{"compound": "Mg2SnSiN4", "space_group": "I-42m", "system": "at 15 GPa", "method": "DFT (r2SCAN)", "atomic volume [A^3/atom]": 11.2}
{"compound": "Ba4Sr2ZrO8", "space_group": "I4/mmm, no. 139", "method": "DFT (r2SCAN)", "atomic volume [A^3/atom]": 19.8}
{"compound": "Sr2Au2AsPO8", "space_group": "Amm2, no. 38", "method": "MACE-MPA-0 (machine-learned potential)", "atomic volume [A^3/atom]": 15.3}
{"compound": "Y2O3", "space_group": "Pbcn, no. 60", "system": "under an applied pressure of 5 GPa", "method": "DFT (PBEsol)", "atomic volume [A^3/atom]": 13.4, "experimental value": "Y2O3 (Ia-3) at ambient pressure: volume = 15.07 Å³/atom (298 K, diffraction)"}